DFT results

* Cu₅RuAl₆ intermetallic in Cmmm: GGA-PBEsol V/N 12.9 Å3/atom
* CdAl₄P₄Se in R3m: GGA-PBEsol V/N 21.7 Å3/atom
* Li6Si in R-3m: HSEsol V/N 16.4 Å3/atom
* HgMg₄Se₂Te₃ in R3m, -1.6% [112̄0] uniaxial strain: r2SCAN meta-GGA V/N 30.9 Å3/atom
* FePt₅ intermetallic in C2/m, (100) plane strained biaxially by +2%: GGA-PBEsol V/N 14.8 Å3/atom
* Nb2V2PdIn in Cmm2: GGA-PBEsol V/N 15.9 Å3/atom
* Ge₅SnS₅Se in P3m1, pressure: 1.5 GPa: DFT-LDA V/N 19.5 Å3/atom
* La₂Sb₂O₄I₃Br in I4mm: rev-vdW-DF2 V/N 23.9 Å3/atom
* AsGa₃N₄ in Pmm2: r2SCAN meta-GGA V/N 12.5 Å3/atom
* Al₆N₅As in R3, (0001) plane strained biaxially by +1%: HSE06 hybrid DFT V/N 12.1 Å3/atom
* MgY₂Pd₃ intermetallic in P4/mmm: DFT-LDA V/N 18.5 Å3/atom
* potassium palladium sulfide K₂PdS₂ in Cmc2₁: GGA-PBEsol V/N 24.3 Å3/atom
* barium sulfide Ba₃S in Cmme: GGA-PBEsol V/N 42.1 Å3/atom
* TaIn2O4 in Imma: SevenNet-0 (machine-learned potential) (remark: doubtful: it relaxed to a cell whose proportions differ from the given one's by over 8%) V/N 16.9 Å3/atom
* yttrium rhodium gallium germanide YRh₂GaGe in P4/nmm: GGA-PBEsol V/N 17.2 Å3/atom
* Ti3NbAl8 in Cm, +2% uniaxial strain along [010]: MACE-MPA-0 (machine-learned potential) V/N 15.9 Å3/atom
* Co2Pd2Cu3 in Imm2, +1% uniaxial strain along [100]: MACE-MPA-0 (machine-learned potential) V/N 12.9 Å3/atom
* ordered Hf₀.₅Zr₀.₅W₂ in F4̄3m: HSE06 hybrid DFT V/N 18.3 Å3/atom
* HfPdGa intermetallic in P6̄2m: HSE06 hybrid DFT V/N 17.2 Å3/atom [experiment: HfPdGa (P-62c): volume 16.99 Å³/atom (293 K, diffraction)]
* TaW3S4Se4 in Imm2, -1.6% biaxial strain in the (010) plane: rVV10 V/N 19.9 Å3/atom
* In₃Al₃P₂As₄ in P3m1, (0001) plane strained biaxially by -1.5%: GGA-PBEsol V/N 24.0 Å3/atom
* UO₂Br in Cmcm: rVV10 V/N 21.1 Å3/atom [experiment: volume 20.63 Å³/atom (diffraction)]
* Ta₄Nb₃W intermetallic in P4/mmm, -0.8% [100] uniaxial strain: r2SCAN meta-GGA V/N 17.7 Å3/atom
* LaCr₂SiGeC in P4mm: HISS (remark: doubtful) V/N 15.8 Å3/atom
* tantalum(IV) oxide (TaO₂) in P2₁/c: PET-OMat-S (machine-learned potential) V/N 12.0 Å3/atom [experiment: TaO2 (I41/a): volume 11.31 Å³/atom (diffraction)]
* MgLa₂SiO₆ in R3̄, (0001) plane strained biaxially by -1.2%: PET-OMat-S (machine-learned potential) V/N 11.1 Å3/atom
* NbCo₄Pt intermetallic in F4̄3m, (001) plane strained biaxially by -1.5%: r2SCAN meta-GGA (remark: doubtful) V/N 12.4 Å3/atom
* InSnPS6 in R3: r2SCAN meta-GGA V/N 20.9 Å3/atom
* lithium tantalum bismuth oxide Li₆TaBiO₈ in Fmm2: GGA-PBEsol V/N 9.8 Å3/atom
* zirconium titanium vanadium nitride ZrTiVN₃ in P3m1, (0001) plane strained biaxially by +1.6%: GGA-PBEsol V/N 10.0 Å3/atom
* lanthanum iridium iron boride LaIrFeB₂ in I4̄m2: HISS V/N 14.8 Å3/atom
* distrontium stannate (Sr₂SnO₄) in P2₁/c, +0.8% [010] uniaxial strain: r2SCAN meta-GGA V/N 16.6 Å3/atom